1. ordered Ge1.5Si1.5N4 (Pm, #6), +2% isotropic strain within the (100) plane: PET-MAD-S 1.6+D3(BJ) (machine-learned potential) volume 11.5 A^3/atom
2. 4H-silicon: PET-OMat-S (machine-learned potential) volume 20.4 A^3/atom [expt.: Si (Fd-3m): volume 20.02 Å³/atom (298 K, diffraction)]
3. niobium pentoxide (Nb2O5) (I4/mmm, #139): GGA-PBEsol volume 18.8 A^3/atom [expt.: Nb2O5 (C2/c): volume 11.91 Å³/atom (diffraction)]
4. ordered Zr0.4Ti0.6N (I4/mmm, #139), -0.75% isotropic strain within the (001) plane: GGA-PBEsol volume 10.3 A^3/atom
5. Cd5HgTe6 (P3m1, #156): LDA volume 32.7 A^3/atom
6. Si2CGe (P-6m2), at 1 GPa: LDA (remark: doubtful: it relaxed to a cell whose proportions differ from the given one's by over 8%) volume 18.4 A^3/atom
7. Ca4BiI5 (I4/mmm): PBE+D3(BJ) volume 40.8 A^3/atom
8. LiZnF3 (Cmcm, #63): GGA-PBE volume 10.8 A^3/atom
9. ordered Ge0.3Si0.7 (Imm2, #44), -0.8% isotropic strain within the (001) plane: PET-MAD-S 1.6 (machine-learned potential) volume 20.7 A^3/atom
10. Mn3Fe2RuAs3 (Amm2, #38), uniaxially strained by +0.8% along [100]: PET-OMat-S (machine-learned potential) volume 13.6 A^3/atom
11. PdNiGeSi (Pm, #6), under 3 GPa: WC volume 13.8 A^3/atom
12. ErFe6In6 (Immm, #71): GGA-PBE volume 17.4 A^3/atom
13. KLaIrO4 (I4mm, #107): GGA-PBEsol volume 13.6 A^3/atom
14. In2NAs (R3m): GGA-PBE volume 22.3 A^3/atom
15. Ag6GeCrS8 (Pm, #6), +2% isotropic strain within the (010) plane: PET-OMAD-S (machine-learned potential) volume 21.3 A^3/atom
16. NiCu2Zn (P4/mmm, #123): r²SCAN volume 11.5 A^3/atom [expt.: volume 12.01 Å³/atom (diffraction)]